r2SCAN gives rhombohedral NaGaTa(PO4)3 in #161 an average volume per atom of 12.9 Å³/atom.
r2SCAN gives Y3NiRu in Pmmn an average volume per atom of 22.8 Å³/atom.
r2SCAN+rVV10 gives monoclinic Cs3Ca2NpSe6 in #12 an average volume per atom of 32.6 Å³/atom.
r2SCAN gives monoclinic ordered CeTa0.5Nb0.5N3 in #14 an average volume per atom of 12.7 Å³/atom.
r2SCAN gives orthorhombic Mg2Pd5As in #55 an average volume per atom of 15.1 Å³/atom.
r2SCAN+rVV10 predicts that Na4I3Br in P2/c has an average volume per atom of 31.0 Å³/atom.
r2SCAN gives ScIrIn in P-62m an average volume per atom of 18.6 Å³/atom.
r2SCAN predicts that monoclinic YScMn2Ge2C in #8 has an average volume per atom of 16.3 Å³/atom.
r2SCAN+U+rVV10 gives trigonal CsMgMoCl6 in #149 an average volume per atom of 30.9 Å³/atom.
r2SCAN gives trigonal Hf3CP2 in #164 an average volume per atom of 16.0 Å³/atom.
r2SCAN gives orthorhombic SmNi4Si in #65 an average volume per atom of 13.6 Å³/atom.
r2SCAN predicts that orthorhombic LiCa2Si3 in #58 has an average volume per atom of 21.5 Å³/atom. When LiCa2Si3 (Pnnm) is measured, the volume is 21.59 Å³/atom (diffraction).
r2SCAN+rVV10 gives LaAgSnSe3 in Cmcm an average volume per atom of 26.3 Å³/atom.
r2SCAN gives Heusler Pd2HfAl in #225 an average volume per atom of 16.3 Å³/atom.
r2SCAN+rVV10 predicts that rhombohedral RbAgB2Cl8 in #148 has an average volume per atom of 22.9 Å³/atom.
r2SCAN+U gives Na3CeI4Br2 in C2 an average volume per atom of 37.9 Å³/atom.
r2SCAN gives monoclinic CoPt5 in #12 an average volume per atom of 14.8 Å³/atom.
r2SCAN+rVV10 predicts that monoclinic CsPmSnS3 in #11 has an average volume per atom of 32.5 Å³/atom.
r2SCAN gives monoclinic Ag4OF2 in #12 an average volume per atom of 14.3 Å³/atom.
r2SCAN gives orthorhombic AgAl7 in #69 an average volume per atom of 16.2 Å³/atom.
r2SCAN predicts that monoclinic CaCrOTe2 in #12 has an average volume per atom of 21.7 Å³/atom.
r2SCAN+rVV10 predicts that trigonal KCaScCl6 in #163 has an average volume per atom of 28.9 Å³/atom.
r2SCAN+rVV10 predicts that tetragonal K2MgSiSe4 in #121 has an average volume per atom of 26.0 Å³/atom.
r2SCAN gives hexagonal Mg3Ag5In in #193 an average volume per atom of 18.4 Å³/atom.
r2SCAN predicts that Sr6Mg2In in Fmmm has an average volume per atom of 42.3 Å³/atom.
r2SCAN gives tetragonal YScNi2B2C2 in #99 an average volume per atom of 11.4 Å³/atom.
r2SCAN predicts that tetragonal NiHf2N2 in #139 has an average volume per atom of 11.7 Å³/atom.
r2SCAN gives orthorhombic TlPbAlF6 in #74 an average volume per atom of 16.1 Å³/atom.
r2SCAN predicts that trigonal Li3Cu4Ga2 in #164 has an average volume per atom of 12.6 Å³/atom.
r2SCAN predicts that tetragonal FeRh4Zn2Ge in #123 has an average volume per atom of 13.3 Å³/atom.
r2SCAN gives monoclinic FrRb4F5 in #12 an average volume per atom of 23.7 Å³/atom.
r2SCAN+rVV10 gives monoclinic POCl2F in #14 an average volume per atom of 20.6 Å³/atom.